Formula, Space group, Functional, Result, observed
trigonal GaAlSeS2, P3c1, HSE06, computed direct band gap 3.41 eV, -
tetragonal Be2GaPN4, I-4, HSE06, computed direct band gap 5.23 eV; computed band gap including spin-orbit coupling 5.18 eV; D_calc 4.25 g/cm3; energy relative to competing phases 25 meV per atom, -
triclinic BiMg3Al5Te9, P1, HSE06, computed direct band gap 2.02 eV; computed band gap including spin-orbit coupling 1.90 eV, -
triclinic ordered In0.5Ga1.5O3, P-1, HSE06, computed direct band gap 3.78 eV; computed band gap including spin-orbit coupling 3.76 eV, "In0.5Ga1.5O3 (alloy): band gap = 4.55 eV (film); In0.5Ga1.5O3 (alloy, monoclinic beta-Ga2O3 type (dominant), C2/m): band gap = 4.55 eV (film)"
orthorhombic rubidium pertechnetate, Pbcn, HSE06, computed direct band gap 4.92 eV, -
tetragonal NaInTe2, I4/mcm, r2SCAN, computed direct band gap 1.16 eV; computed band gap including spin-orbit coupling 0.94 eV, -
Al2TeO6, P-31m, HSE06, computed direct band gap 3.60 eV, -
InNHBr, Pmn21, HSE06+D3, computed direct band gap 2.75 eV; computed band gap including spin-orbit coupling 2.56 eV; D_calc 5.54 g/cm3; energy relative to competing phases 25 meV per atom, -